With HISS, we obtain for KAg2SbSe4 (I-42m, tetragonal) (remark: doubtful) a computed band gap Eg of 1.54 eV.

With GLLB-SC, we obtain for ordered AlP0.5Sb0.5 (P3m1, trigonal) (uniaxial strain ε = +1.5% along [11-20]) a computed band gap Eg of 0.97 eV.

Calculations on MgSiF6 (magnesium fluosilicate) (Fm-3m, cubic) with LDA yield a computed band gap Eg of 7.47 eV.

As measured, ZnP2 (P43212) has a band gap of 2.18 eV (single crystal, 293 K). Calculations on alpha-zinc diphosphide with HISS yield a computed band gap Eg of 2.48 eV.

With DD-RSH-CAM, we obtain for La2O2Te (lanthanum oxytelluride) (I4/mmm, tetragonal) (remark: doubtful: the k-points may have missed a band edge, or a crossing of bands) a computed band gap Eg of 3.00 eV.

With PBEsol, we obtain for PbMg4SeTe4 (I4/mmm, tetragonal) a computed band gap Eg of 0.44 eV.

With GW (G₀W₀@PBEsol), we obtain for tetragonal PbTiO3 (P4mm) (-2% uniaxial strain along [100]) a computed band gap Eg of 3.72 eV.

Calculations on Ba2SeF2 (I4/mmm, tetragonal) with HSE06 yield a computed band gap Eg of 3.83 eV.

Calculations on CoInSn4 (P4/mmm, tetragonal) (in the CoAuSn4 lattice) with PBEsol+DMFT yield a computed band gap Eg of 0.00 eV.

Calculations on Cs3TeH (Pm-3m, cubic) with PBEsol yield a computed band gap Eg of 2.12 eV.

Calculations on ordered MgS0.2Se0.8 (I4/mmm, tetragonal) ((001) biaxial strain, ε = -0.75%) with CAM-B3LYP (remark: doubtful: the k-mesh, or the interpolation on it, may be too coarse) yield a computed band gap Eg of 6.22 eV.

With HSE06, we obtain for kesterite copper zinc tin sulphide a computed band gap Eg of 1.43 eV.

Calculations on Ba3La (P-6m2) (on the lattice of Ba3Sr) with HISS yield a computed band gap Eg of 0.00 eV.

With PBEsol, we obtain for ordered Ta0.5Nb2.5N5 (Cm, monoclinic) a computed band gap Eg of 0.76 eV.

With HSE06, we obtain for RuRh (P4/nmm, tetragonal) a computed band gap Eg of 0.00 eV.

Calculations on cubic double perovskite strontium aluminum tantalate with HSE06 yield a computed band gap Eg of 5.21 eV.

Calculations on MgC2 (magnesium dicarbide) (P42/mnm, tetragonal) ((001) biaxial strain, ε = +0.5%) with PBEsol yield a computed band gap Eg of 2.33 eV.

Calculations on MgSnO2 (I4mm, tetragonal) ((100)-plane biaxial strain: +1%, cell clamped out of plane) with r2SCAN+D3(BJ) yield a computed band gap Eg of 2.36 eV.

With PBEsol, we obtain for half-Heusler TiPtGe (F-43m) (-1% uniaxial strain along [111]) a computed band gap Eg of 0.82 eV.

Calculations on In7N3As3Sb (Imm2, orthorhombic) (uniaxial strain ε = -2.4% along [001]) with HSE06 yield a computed band gap Eg of 0.00 eV.

With r2SCAN+D3(BJ), we obtain for ZrTiSnSe6 (P3m1, trigonal) (uniaxial strain ε = +1.5% along [0001]) a computed band gap Eg of 0.28 eV.

Calculations on GaAl4P5 (R3m) (on the lattice of GaAl4As5) with GAM yield a computed band gap Eg of 1.66 eV.

Calculations on VMoNbS6 (Cm, monoclinic) ((001) biaxial strain, ε = +1%) with MGGAC yield a computed band gap Eg of 0.00 eV.

Calculations on ordered InSe0.25S0.75 (Cm, monoclinic) with r2SCAN50 yield a computed band gap Eg of 3.69 eV.

Calculations on HfTi2GeO8 (Cmm2, orthorhombic) with LDA yield a computed band gap Eg of 1.52 eV.

Experiment gives Si0.5Ge0.5 (alloy, amorphous) an optical gap of 1.45 eV (film, hydrogenated a-Si,Ge:H, about 50 at.% Ge, glow discharge, Tauc plot). With GLLB-SC, we obtain for ordered Si0.5Ge0.5 (R-3m, rhombohedral) ((0001) biaxial strain, ε = +0.75%) a computed band gap Eg of 0.77 eV.

With r2SCAN, we obtain for KLi2Sb (Fm-3m) a computed band gap Eg of 1.91 eV.

With HISS+SOC, we obtain for Ba2LuPO6 (Fm-3m, cubic) ((001) biaxial strain, ε = +1.6%) a computed band gap Eg of 6.96 eV.

When SiSe2 (phase not stated) is measured, the band gap is 2.4 eV. Calculations on SiSe2 (silicon(IV) selenide) (P-3m1, trigonal) with HSE06+D3 yield a computed band gap Eg of 1.13 eV.

With OFR2, we obtain for SnPt3Se8 (C2/m) (remark: doubtful: the gap is so narrow that the bands may be crossed or inverted) a computed band gap Eg of 0.07 eV.

With GW (G₀W₀@r2SCAN), we obtain for K2CuIrH6 (P-3m1, trigonal) ((0001)-plane biaxial strain: +1%, cell clamped out of plane) a computed band gap Eg of 3.30 eV.

Calculations on V2AuCu (P4/mmm) with HSE06 yield a computed band gap Eg of 0.00 eV.